Calculated properties

At the GGA-PBE level, Rh3Pd2Ni2 [R3m] shows a net magnetic moment μ of 0.3 μB per atom.
According to GGA-PBE, RbAlO2 [Pna2_1] (-3% biaxial strain in the (001) plane) has an a-axis lattice constant of 5.518 angstrom, a unit-cell parameter b of 7.721 angstrom, a c-axis length of 5.838 angstrom, a density of 3.858 g/cm^3, an average nearest-neighbor distance of 2.011 angstrom and a d_min(Rb–first shell) of 2.764 angstrom.
According to AM05, In3GaP4 [Amm2] (C2 order) (remark: doubtful: it includes the strain energy of another functional's geometry) has a ΔHf of -0.2 eV per atom.
At the r2SCAN+rVV10 level, GaS [P-6m2] shows a calculated minimum vertical band gap of 1.987 eV. In experiments on GaS (hexagonal layered, P63/mmc), the smallest direct gap is 3.1 eV.
According to GGA-PBE, PbNiCl4 [C2/m] (remark: doubtful: it includes the strain energy of another functional's geometry) has a ΔHf of -0.9 eV per atom.
According to PET-MAD-S 1.6 (machine-learned potential), Zr2Ge2PI [P4mm] has a G_VRH of 37.55 GPa, a Young's modulus (Voigt–Reuss–Hill average) of 88.52 GPa, a stiffness matrix element C11 of 179.0 GPa, a stiffness matrix element C12 of 52.25 GPa, a stiffness matrix element C13 of 19.82 GPa and a stiffness matrix element C33 of 29.20 GPa.
At the DFT-LDA level, Pb2SSe [R-3m] (at 1 GPa) shows a lowest ω_opt(Γ) (< 0 if imaginary) of 50.41 cm⁻¹.
According to r²SCAN, C3Si [P-4m2] has a density of 3.328 g/cm^3, an average nearest-neighbor distance of 1.693 angstrom, an a-axis lattice constant of 2.797 angstrom, a c-axis length of 4.088 angstrom and a ⟨dNN⟩ (C site, 4-fold coordination) of 1.708 angstrom.
At the LAK level, Si2GeSn [P-4m2] (+2.4% biaxial strain in the (001) plane) shows a cell volume per atom of 26 Å^3/atom.
According to GGA-PBEsol, TiFe6Si6 [P6/mmm] has a calculated band gap of 0.0 eV.
At the MACE-MPA-0 (machine-learned potential) level, SiHfCN [P4/mmm] shows a cell volume per atom of 11 Å^3/atom.
According to GGA-PBE, CsZr2P2 [I4/mmm] has a density of 4.015 g/cm^3, an average nearest-neighbor distance of 2.899 angstrom, an a-axis lattice constant of 4.540 angstrom, a c-axis length of 15.14 angstrom and a ⟨dNN⟩ (Zr site, 4-fold coordination) of 2.605 angstrom.
At the GGA-PBEsol level, full-Heusler TaFe2Al [Fm-3m] shows a cell volume per atom of 12 Å^3/atom.
According to PET-OMat-S (machine-learned potential), NaLi2Sc3N3Cl3 [Cm] (+2.4% biaxial strain in the (010) plane, other dimensions held) has an energy relative to the unstrained structure of 6.964 meV per atom and a half-trace of the in-plane stress tensor (compression negative) of 2.872 GPa.
According to GGA-PBEsol, BeZnSeTe [P3m1] (remark: doubtful) has a mean clamped-ion dielectric constant of 7.567 and a n∞ (orientational average) of 2.751.
At the Tersoff (force field) level, wurtzite GaAs [P63mc] (+1.2% biaxial strain in the (0001) plane) (remark: without LO-TO splitting) shows a highest phonon wavenumber at q = 0 (without LO–TO splitting) of 344 cm⁻¹. Experimentally, GaAs (P63mc) has a highest zone-centre phonon of 267 cm⁻¹ (nanostructure, Raman scattering at room temperature).
According to GGA-PBEsol, TiCoPtAl [Pmmm] has a net magnetic moment μ of 0.2 μB per atom.
According to GGA-PBE, cotunnite-type CaH2 (-2.4% biaxial strain in the (010) plane) (remark: doubtful: the result may have an error that comes from the set-up or the analysis) has an average electron effective mass of 0.72 m0.
At the r²SCAN level, CuPt-ordered InGaP2 [R3m] (on the lattice of InAlP2) shows an average electron effective mass of 0.11 m0. In the lab, InGaP2 (partially ordered, R3m) shows an electron mass of 0.08 m_e (film, from linear shift of interface free-electron to acceptor line in GaAs/InGaP2 heterostructure, magneto-photoluminescence).
At the r²SCAN level, ZrNbRu2Si2 [Pm] (+2% biaxial strain in the (010) plane) shows a maximum first-shell Si–neighbour separation r_max of 2.801 angstrom and a lattice strain Δd/d0 of the (010) planes of -2.576 %.
At the PET-OMat-S (machine-learned potential) level, In2GaAl2P5 [Cm] (-2% biaxial strain in the (010) plane) shows a cell volume per atom of 22 Å^3/atom.
According to AM05, Pb2SeTe [R-3m] (remark: doubtful: it includes the strain energy of another functional's geometry) has a ΔHf of -0.4 eV per atom.
At the GGA-PBEsol level, La2ScCoO6 [P4/mmm] (at 3 GPa) shows an a-axis lattice constant of 3.910 angstrom, a c-axis length of 7.666 angstrom, a density of 6.770 g/cm^3, an average nearest-neighbor distance of 2.057 angstrom and a ⟨dNN⟩ (Co site, 6-fold coordination) of 1.907 angstrom.
At the revPBE level, SrLi4CTe [R3m] (at 3 GPa) (remark: doubtful: the gap is so narrow that the bands may be crossed or inverted) shows a calculated minimum vertical band gap of 0.578 eV.
At the PET-MAD-S 1.6 (machine-learned potential) level, In2ScAlN4 [I-42m] shows a G_VRH of 66.76 GPa, a Young's modulus (Voigt–Reuss–Hill average) of 174.8 GPa, a stiffness matrix element C11 of 206.8 GPa, a stiffness matrix element C12 of 128.1 GPa, a stiffness matrix element C13 of 128.2 GPa and a stiffness matrix element C33 of 193.9 GPa.
According to r²SCAN, Re [P6_3/mmc] has a cell volume per atom of 15 Å^3/atom.
According to HSE, a two-dimensional crystal of GaTe has a calculated band gap of 2.0 eV.
According to DFT-LDA, a two-dimensional crystal of TiPTe3 (remark: doubtful) has a net magnetic moment μ of 0.1 μB per atom.
According to GGA-PBEsol, WMoN2 [Pmc2_1] (-0.8% biaxial strain in the (010) plane) has a N(E) within ~0.2 eV of EF of 0.409 states/eV per atom, an energy relative to the unstrained structure of 3.086 meV per atom and a half-trace of the in-plane stress tensor (compression negative) of -6.041 GPa.
At the GGA-PBE level, B1 ZnO (started as C2/c) shows a cell volume per atom of 10 Å^3/atom. Experimentally, ZnO (P63mc) has a volume of 11.90 Å³/atom (298 K, diffraction).
At the PET-OMat-S (machine-learned potential) level, Co6SnGeC2 [P4/mmm] shows a G_VRH of 49.83 GPa, a Young's modulus (Voigt–Reuss–Hill average) of 138.4 GPa, a stiffness matrix element C11 of 323.9 GPa, a stiffness matrix element C12 of 152.5 GPa, a stiffness matrix element C13 of 148.5 GPa and a stiffness matrix element C33 of 322.2 GPa.
According to GW (G0W0 from LDA), WMoS2Se2 [P3m1] (+1.5% biaxial strain in the (0001) plane) (remark: doubtful) has a calculated band gap of 1.1 eV. Experiment gives WMoS2Se2 (alloy, P63/mmc) an optical gap of 1.74 eV (nanostructure, UV-Vis absorbance).